Computed values

| Compound | Space group | Case | observed | Functional | Remark | Mean atomic volume [Å³/atom] |
|---|---|---|---|---|---|---|
| Ge3Sn | P-4m2 | +1.2% uniaxial strain along [110] | - | GGA-PBE | - | 27.0 |
| Li₂SmNd | Fm3̄m, no. 225 | - | - | GGA-PBEsol | - | 28.0 |
| Zn₂SeTe | R3m, no. 160 | - | - | Stillinger-Weber (force field) | - | 25.6 |
| 2H-CuAlO2 | P63/mmc | - | volume 9.99 Å³/atom (diffraction) | GGA-PBEsol | - | 10.0 |
| MgTaNbO₆ | P4̄2₁m, no. 113 | +1.5% biaxial strain in the (100) plane | - | SevenNet-l3i5+D3(BJ) (machine-learned potential) | - | 11.8 |
| Ga₃Al₂As₅ | Imm2, no. 44 | - | - | PET-OMAD-S (machine-learned potential) | - | 22.8 |
| GeF₂ | Pnma, no. 62 | - | GeF2 (P212121): volume 16.73 Å³/atom (diffraction) | rev-vdW-DF2 | - | 16.0 |
| CdHgTe₂ | Cm, no. 8 | - | - | r²SCAN | - | 35.4 |
| cubic BaF₂ | Fm3̄m, no. 225 | - | volume 19.86 Å³/atom (diffraction) | PET-MAD-S 1.6 (machine-learned potential) | - | 19.8 |
| Co₂Ni₃CuAl₆ | Cm, no. 8 | -1.5% uniaxial strain along [001] | - | PET-OMat-S (machine-learned potential) | - | 12.0 |
| Cu2InAlO4 | P-3m1 | at 1.5 GPa | - | SevenNet-l3i5+D3(BJ) (machine-learned potential) | - | 11.7 |
| cubic perovskite NiAgF₃ | Pm3̄m, no. 221 | - | - | GGA-PBEsol | doubtful | 11.8 |
| SiGeP₂O | P2₁, no. 4 | - | - | SevenNet-l3i5 (machine-learned potential) | - | 18.3 |
| GaAlP₂ | P4̄m2, no. 115 | +2% biaxial strain in the (001) plane | - | GFN1-xTB (tight binding) | - | 22.3 |
| Al₂GaPAs₂ | Imm2, no. 44 | - | - | PET-OMat-S (machine-learned potential) | - | 22.7 |
| Al₂AsSb | R3m, no. 160 | -1.5% uniaxial strain along [0001] | - | GGA-PBEsol | - | 25.8 |